Simulation summary

orthorhombic SrCaMgPAs [Cmc21], biaxial ε_∥ = +3.6%, (100) plane / DFT (r2SCAN) / V/N 27.4 Å3/atom
orthorhombic lanthanum nickel oxide (LaNiO3) [Imma], biaxial ε_∥ = -4.5%, (001) plane / DFT (r2SCAN) / distance from Ni to its farthest first-shell neighbor 1.931 Å / strain perpendicular to the (001) plane 4.474 %
rhombohedral Ag3Co3Al intermetallic [R3m] / EAM (force field) / lowest optical phonon frequency at Γ (imaginary shown as negative) 42.00 cm⁻¹
tetragonal Ni3FePt4 intermetallic [P4/mmm] / DFT (r2SCAN) / bulk modulus 230 GPa
hexagonal mercury cobalt sulfide (HgCoS2) [P63/mmc] / MACE-MPA-0 (machine-learned potential) (remark: doubtful: it relaxed to a cell whose proportions differ from the given one's by over 8%) / bulk modulus 37 GPa
orthorhombic scandium(III) telluride [Fddd], +1.5% biaxial (100) strain at constant perpendicular cell length / vdW-DF2 / strain energy 3.268 meV per atom / ⟨σ_∥⟩ (tension positive) 1.123 GPa
monoclinic VSeS [Pm], non-spin-polarized / rev-vdW-DF2 / lattice constant a 5.604 Å / b lattice parameter 3.236 Å / unit-cell edge length c 12.11 Å / D_calc 4.977 g/cc / average nearest-neighbor distance 2.377 Å
Mn3P [I-4], -1.6% uniaxial strain along [001] / SevenNet-l3i5 (machine-learned potential) / V/N 10.9 Å3/atom [observed: unstrained Mn3P (I-4): volume 12.13 Å³/atom (diffraction)]
monoclinic C10H6Ga2F4N4 [C2/m], under uniaxial strain of +1.5% in the [001] direction / HISS / electron band mass 2.82 m0
trigonal cadmium copper oxide (CdCu7O8) [P3m1], biaxial ε_∥ = -1.5%, (0001) plane / DFT (PBEsol) / electronic density of states near the Fermi level (within about 0.4 eV) 0.993 states/eV per atom / strain energy 2.301 meV per atom / ⟨σ_∥⟩ (tension positive) -2.106 GPa
orthorhombic Ta3ReS6Se2 [Imm2], biaxial ε_∥ = +1.5%, (010) plane / mTASK / electronic density of states near the Fermi level (within about 0.4 eV) 0.328 states/eV per atom
rhombohedral potassium lithium thallium phosphide (KLiTlP) [R3m] / PBEsol+D3(BJ) / elastic stiffness coefficient c13 15.21 GPa / elastic stiffness coefficient c33 40.14 GPa / elastic stiffness coefficient c44 14.56 GPa / ν (Hill average) 0.257 / longitudinal sound velocity v_l (polycrystalline) 3.231 km s⁻¹ / transverse elastic wave velocity in the polycrystal 1.847 km s⁻¹
hexagonal Co7Pd2 intermetallic [P-62m] / MGGAC / net magnetization 1.53 Bohr magnetons per atom
monoclinic ZnMg2S2Se [C2] / DFT (r2SCAN) / electron band mass 0.38 m0
cubic zirconium arsenide (Zr3As4) [I-43d] / DFT (r2SCAN) / V/N 19.5 Å3/atom
monoclinic In6AlAs2Sb5 [Cm] / SevenNet-0 (machine-learned potential) (remark: without LO-TO splitting) / highest Γ-point phonon frequency 278 cm⁻¹
hexagonal V4GaGeC2 [P-6m2] / MACE-MPA-0 (machine-learned potential) / Hill-averaged shear modulus G_H 94.38 GPa / aggregate Young's modulus Y (VRH) 240.3 GPa / elastic stiffness coefficient c11 322.6 GPa / elastic stiffness coefficient c12 115.6 GPa / elastic stiffness coefficient c13 127.2 GPa / elastic stiffness coefficient c33 224.7 GPa
monoclinic InSH [Pm], under uniaxial strain of -1% in the [001] direction / HSE06+D3 / calculated VBM–CBM gap 2.68 eV
bcc molybdenum, biaxial ε_∥ = -2.25%, (111) plane / hybrid DFT (HSE06) / electronic density of states near the Fermi level (within about 0.2 eV) 0.424 states/eV per atom / average Fermi velocity 10.26 10⁵ m/s
MnFe3CoNi [Amm2] / DFT (LDA) / electronic density of states near the Fermi level (within about 0.2 eV) 1.594 states/eV per atom / spin polarisation in the vicinity of the Fermi level -5.41 % / largest on-site spin moment 2.337 μB
LiAgCrO4 [I-4], +3.6% uniaxial strain along [001] / DFT (r2SCAN) / median energy of optical transitions 4.480 eV / strain energy 1.448 meV per atom / applied uniaxial stress (σ > 0 for tension) 0.911 GPa
orthorhombic MnGe3S4 [Pmmm] / DFT (PBEsol) (remark: not the ground state) / V/N 18.4 Å3/atom
Ba2ZnAl [Imm2], -0.75% biaxial strain in the (100) plane / r²SCAN+SOC (remark: doubtful: the k-mesh, or the interpolation on it, may be too coarse) / electronic density of states near the Fermi level (within about 0.2 eV) 0.735 states/eV per atom / average Fermi velocity 3.819 10⁵ m/s
InSbS3Se [P1] / rSCAN / calculated E_g (direct) 2.134 eV